First-principles data

Within PBEsol, WC-type MoC (-2% uniaxial deformation along [11̄00]) is found to have a density of states within about 0.2 eV of the Fermi level of 0.211 states/eV per atom, a mean Fermi velocity of 5.677 10⁵ m/s, an energy relative to the unstrained cell of 8.035 meV/atom and a uniaxial stress, positive in tension of -12.34 GPa.
trigonal PbCd₃SSe₃ in P3m1, No. 156 was studied in LDA (remark: doubtful: it includes the strain energy of another functional's geometry), where its energy of formation equals -0.45 eV/atom.
Within PBEsol, rhombohedral VCrO₂ in R3̄m, No. 166 (120° spin-spiral state) is found to have a largest spin moment on one atom of 2.933 μB, an energy relative to the parallel start of -239.7 meV per Cr atom and a density of states within about 0.4 eV of the Fermi level of 0.702 states/eV per atom.
Cs2ScI5 in P4/mmm was studied in HSE06, where its bulk modulus equals 8 GPa.
monoclinic CaPbHgO₂Cl₂ in Cm, No. 8 was studied in MACE-MPA-0 (machine-learned potential), where its shear modulus (Hill average) equals 14.18 GPa, its Young's modulus (Hill average) equals 37.98 GPa, its Poisson's ratio (Hill average) equals 0.340, its longitudinal speed of sound in a polycrystal equals 3.119 km/s, its transverse speed of sound in a polycrystal equals 1.537 km/s and its elastic Debye temperature equals 184.0 K.
Within PBEsol, YbPd2Pt in P4/mmm (+0.8% biaxial strain in the (001) plane) (remark: 4f levels left out) is found to have a theoretical band gap of 0.00 eV.
orthorhombic Ta₃NbW₂Ag₂ in Pmm2, No. 25 (6 GPa) was studied in MACE-MPA-0 (machine-learned potential), where its volume equals 17.0 Å³/atom.
Within SCAN+rVV10, InGaAl5P7 in R3m (remark: doubtful: it includes the strain energy of another functional's geometry) is found to have an energy of formation of -0.62 eV/atom.
CrMnAs2 in Pmn21 (+1% biaxial strain in the (100) plane) was studied in r2SCAN, where its net moment equals 1.09 μB/atom.
Within r2SCAN+D3(BJ), HfSe3 in Cmcm (at 1 GPa) is found to have a theoretical band gap of 0.22 eV. When HfSe3 (P21/m) at ambient pressure is measured, the band gap is 1.02 eV.
tetragonal CO₂ in P4₂/mnm, No. 136 (2 GPa) was studied in HSE06+D3, where its volume equals 12.9 Å³/atom. When CO2 (Pa-3) at ambient pressure is measured, the volume is 14.82 Å³/atom (150 K, diffraction).
hexagonal LiNi₅ in P6̄2m, No. 189 was studied in r2SCAN, where its net moment equals 0.54 μB/atom.